MoMn2Al (Fm-3m) by LAK (remark: doubtful) → density of states within about 0.2 eV of the Fermi level 0.429 states/eV per atom, mean Fermi velocity 3.398 10⁵ m/s, spin polarisation near the Fermi level -27.65 %, largest spin moment on one atom 3.672 μB
SrAl (Pm-3m, cubic) by DFT-PBEsol → volume 29 Å³ per atom
Ba2SnPbO6 (C2/m, monoclinic), +2% uniaxial strain along [100] by MACE-MPA-0 (machine-learned potential) → lowest optical phonon at the zone centre (negative if imaginary) 14.68 cm⁻¹
2H-CuGaO2 (P63/mmc) by mBEEF → formation energy -1.5 eV per atom
K2Li2ZrSe4 (C2/m, monoclinic) by PET-OMat-S (machine-learned potential) → shear modulus (Hill average) 18.61 GPa, Young's modulus (Hill average) 46.29 GPa, Poisson's ratio (Hill average) 0.244, longitudinal speed of sound in a polycrystal 3.858 km/s, transverse speed of sound in a polycrystal 2.245 km/s, elastic Debye temperature 253.8 K
SrGa4O7 (C2/c, monoclinic), -0.8% uniaxial strain along [001] by DFT-PBEsol → calculated band gap 2.6 eV
Cu4O3 (I41/amd) by DFT-HSE06 → volume 12 Å³ per atom [experiment: volume 12.09 Å³/atom (diffraction)]
AlGe2Sb (I-42d, tetragonal) by QSGW → calculated smallest direct gap 0.939 eV
Ta2Nb2Pt (Cm, monoclinic) by BEEF-vdW → volume 18 Å³ per atom
In6P5Sb (C222, orthorhombic) by DFT-PBEsol (remark: doubtful: the gap is so narrow that the bands may be inverted) → hole mass (harmonic mean over directions) 0.066 m_e
Ag2Au2SnPbO4 (C2, monoclinic) by PET-MAD-S 1.6 (machine-learned potential) → volume 17 Å³ per atom
Sb2Te5 (Fdd2, orthorhombic) by DFT-HSE06 → calculated band gap 1.6 eV
Cd3Se2Te (Imm2, orthorhombic) by DFT-HSE06 (remark: without LO-TO splitting) → highest zone-center phonon frequency 182 cm⁻¹
CsScO2 (P63/mmc, hexagonal) by DFT-PBEsol → bulk modulus 103 GPa
In2BAl2N5 (R3m, rhombohedral) by DFT-PBEsol → mean electron effective mass 0.18 electron masses
A15 Nb3Pt by DFT-PBEsol → Poisson's ratio (Hill average) 0.325, longitudinal speed of sound in a polycrystal 5.428 km/s, transverse speed of sound in a polycrystal 2.767 km/s, elastic Debye temperature 359.9 K
As2S3 (Pnma, orthorhombic) by r2SCAN+D4 (remark: doubtful: it includes the strain energy of another functional's geometry) → formation energy -0.2 eV per atom [experiment: As2S3 (orpiment, P21/c): formation enthalpy -96.2 kJ/mol (298.15 K)]
HfZr5Ga3N3 (Cm) by DFT-HSE06 → density of states within about 0.4 eV of the Fermi level 0.308 states/eV per atom
GaAl2P3 (P63mc, hexagonal) by DFT-PBEsol → lowest optical phonon at the zone centre (negative if imaginary) 49.59 cm⁻¹, mean lattice thermal conductivity at 300 K 44.85 W/(m K), lattice thermal conductivity across the c axis at 300 K 51.41 W/(m K), lattice thermal conductivity along the c axis at 300 K 31.72 W/(m K), mean lattice thermal conductivity at 300 K with a single isotope of each element 45.87 W/(m K)
W2Se3Te (P3m1), -3% biaxial strain in the (0001) plane by optB88-vdW (remark: without LO-TO splitting) → highest zone-center phonon frequency 298 cm⁻¹
TaIrGe (P-6m2, hexagonal) by DFT-r2SCAN → volume 15 Å³ per atom
Ti2TaC3 (P-3m1) by DFT-PBEsol → volume 10 Å³ per atom
MgCdZn3S5 (R3m), +1% biaxial strain in the (0001) plane by r2SCAN+D4 → calculated band gap 2.3 eV
MoGeO2 (R-3m), -2% uniaxial strain along [11-20] by DFT-HSE06 → mean Fermi velocity 7.194 10⁵ m/s, energy relative to the unstrained cell 4.603 meV/atom, uniaxial stress, positive in tension -4.870 GPa
La3CuSnSe7 (P63, hexagonal), +2.4% biaxial strain in the (0001) plane, other dimensions held by DFT-PBEsol → lowest optical phonon at the zone centre (negative if imaginary) 41.23 cm⁻¹, mean electronic relative permittivity 9.434, long-wavelength refractive index (mean over directions) 3.071
VRhSb (F-43m, cubic) by DFT-r2SCAN → net magnetic moment 0.3 μB per atom
MgK2ZnH5F (I4mm, tetragonal) by DFT-HSE06 → density 2.537 g/cm³, mean distance to the nearest neighbour 2.029 Å, lattice constant a 5.435 Å, lattice constant c 8.502 Å, mean distance from F to its 2 nearest neighbours 2.236 Å, mean distance from H to its 2 nearest neighbours 1.950 Å
HgPb2ICl3 (Cm, monoclinic) by DFT-PBEsol → mean electron effective mass 0.28 electron masses
ordered GaAs0.25Sb0.75 (P-4m2, tetragonal) by DFT-PBEsol (remark: doubtful: two programs disagree under PBEsol) → volume 27 Å³ per atom
TaV2SiC4 (P3m1) by DFT-HSE06 → formation energy 0.0 eV per atom
ordered CuGa0.5Al0.5S2 (I-4, tetragonal) by MS-B86bl → volume 19 Å³ per atom
Pb4SnTe5 (Immm, orthorhombic) by DFT-PBEsol → elastic Debye temperature 192.6 K